Computed values

compound & space group & case & theory & remark & result & experiment \\
\hline
rhombohedral CrBiS$_{2}$ & R$\bar{3}$m, #166 & - & optPBE-vdW & - & magnetic moment 0.0 μB per atom & - \\
RuPt6Ni & P4/mmm & - & HSE12s & - & calculated band gap 0.0 eV & - \\
cubic NpAl$_{3}$ & Pm$\bar{3}$m, #221 & - & SevenNet-0 (machine-learned potential) & not the ground state & lowest optical phonon at the zone centre (negative if imaginary) 89.40 cm⁻¹ & - \\
orthorhombic RbKLi$_{2}$Cd$_{2}$Te$_{4}$ & C222, #21 & - & DFT (PBEsol) & - & static dielectric constant 13 & - \\
Mn3B4 & Immm & -2.4% biaxial strain in the (100) plane & DFT (PBEsol) & - & lattice constant a 2.992 Å; lattice constant b 2.868 Å; lattice constant c 12.33 Å; density 6.530 g/cm³; mean distance to the nearest neighbour 1.884 Å; shortest distance from B to its first shell of neighbours 1.674 Å & Mn3B4 (Immm): a = 2.96, b = 3.032, c = 12.86 Å (diffraction, on the paper's own axes); unstrained Mn3B4 (orthorhombic, Immm): density = 5.98 g/cm³ (theoretical density from lattice) \\
Li4SnS4 & I-42m & - & TASK & - & electron effective mass 1.33 electron masses & - \\
orthorhombic Ru$_{4}$Cu$_{3}$Ag$_{2}$ & Imm2, #44 & - & DFT (PBEsol) & - & formation energy 0.4 eV per atom & - \\
trigonal RbPtO$_{6}$I & P312, #149 & - & DFT (r2SCAN) & - & lattice constant a 5.193 Å; lattice constant c 6.393 Å; density 5.600 g/cm³; mean distance to the nearest neighbour 2.026 Å & - \\
monoclinic CoIrAl$_{2}$Cu$_{2}$ & C2/m, #12 & - & DFT (PBEsol) & doubtful: the cells may differ in a second way, such as a distortion that only some of them made, so their differences needn't come from the stated change & density of states within about 0.2 eV of the Fermi level 0.542 states/eV per atom & - \\
triclinic Cu$_{4}$P$_{3}$Te$_{4}$ & P$\bar{1}$, #2 & - & PET-OMAD-S (machine-learned potential) & without LO-TO splitting & highest zone-center phonon 470 cm⁻¹ & - \\
cubic Ba$_{2}$TlNbO$_{6}$ & Fm$\bar{3}$m, #225 & - & revTPSS & doubtful: it includes the strain energy of another functional's geometry & energy relative to the I4/m structure 4.23 meV/atom & - \\
tetragonal Cr$_{2}$Ru$_{3}$Al & P4/mmm, #123 & - & DFT (r2SCAN) & doubtful: it includes the strain energy of another functional's geometry & formation energy -0.2 eV per atom & - \\
indium monoselenide & - & free-standing 2D crystal, +1.6% uniaxial strain along a shortest lattice vector & PBEsol+D3(BJ) & - & hole mass (harmonic mean over directions) 3.943 m_e; energy relative to the unstrained cell 1.090 meV/atom; uniaxial stress, positive in tension 0.810 N/m & - \\
triclinic TiNbPt$_{14}$ & P$\bar{1}$, #2 & - & HSE12s & - & density of states within about 0.4 eV of the Fermi level 0.589 states/eV per atom & - \\
monoclinic ScTaS$_{4}$ & P2/m, #10 & +0.8% biaxial strain in the (100) plane & DFT (LDA) & - & density of states within about 0.2 eV of the Fermi level 0.115 states/eV per atom; energy relative to the unstrained cell 1.283 meV/atom; mean in-plane stress, positive in tension 1.329 GPa & - \\
tetragonal BaSr$_{2}$MgSb$_{2}$O & I4mm, #107 & - & DD-r2SCANH & - & calculated smallest direct gap 1.664 eV & - \\
rhombohedral strontium hexafluorotitanate & R$\bar{3}$m, #166 & - & hybrid DFT (HSE06) & - & calculated band gap 6.6 eV & - \\
monoclinic C$_{20}$H$_{12}$F$_{2}$N$_{4}$O$_{4}$ & Cc, #9 & - & rVV10 & - & bulk modulus 15 GPa & - \\
cubic CsSbN$_{2}$ & Fd$\bar{3}$m, #227 & at 4 GPa & hybrid DFT (HSE06) & - & calculated band gap 1.9 eV & - \\
SnMnO4 & P21/c & - & DFT (PBEsol) & - & formation energy -1.7 eV per atom & - \\
Nb5Pt2 & I4/mmm & - & WC & - & density of states within about 0.2 eV of the Fermi level 0.936 states/eV per atom & - \\
orthorhombic W$_{3}$MoS$_{8}$ & Imm2, #44 & - & DFT (LDA) & - & hole mass (harmonic mean over directions) 0.693 m_e & - \\
tetragonal MnRu$_{3}$Co & I4mm, #107 & on the lattice of MnFe3Co & hybrid DFT (HSE06) & - & density of states within about 0.2 eV of the Fermi level 0.455 states/eV per atom; spin polarisation near the Fermi level 2.90 %; largest spin moment on one atom 3.445 μB & - \\
rhombohedral LaAlP$_{2}$O$_{6}$ & R$\bar{3}$m, #166 & at 10 GPa & DFT (PBEsol) & doubtful & electron effective mass 1.02 electron masses & - \\
CaRuCuSi2 & I-4m2 & - & WC+SOC & - & density of states within about 0.2 eV of the Fermi level 0.549 states/eV per atom & - \\
tetragonal Ta$_{2}$Ru$_{4}$CoNi & P4/mmm, #123 & -3% uniaxial strain along [001] & DFT (PBEsol) & - & volume 13 Å³ per atom & - \\
cubic Cu$_{7}$Tl & Fm$\bar{3}$m, #225 & - & DFT (LDA) & - & volume 12 Å³ per atom & - \\
triclinic Cs$_{2}$CaSnO$_{4}$ & P1, #1 & - & vdW-DF & doubtful: it includes the strain energy of another functional's geometry & formation energy -2.0 eV per atom & - \\
hexagonal zinc sulfide & P6$_{3}$mc, #186 & - & hybrid DFT (HSE06) & - & calculated band gap 3.4 eV & ZnS (sphalerite, F-43m): band gap = 3.6 eV \\
Mo2S2SeTe & - & sheet, +1.6% biaxial strain in its plane & r2SCAN+rVV10 & - & hole mass (harmonic mean over directions) 4.111 m_e & - \\
trigonal Ti$_{2}$SnZrS$_{8}$ & P3m1, #156 & - & SCAN & - & electron effective mass 0.92 electron masses & - \\
Ir3Co5 & Pmm2 & - & MACE-MPA-0 (machine-learned potential) & without LO-TO splitting & highest zone-center phonon 253 cm⁻¹ & - \\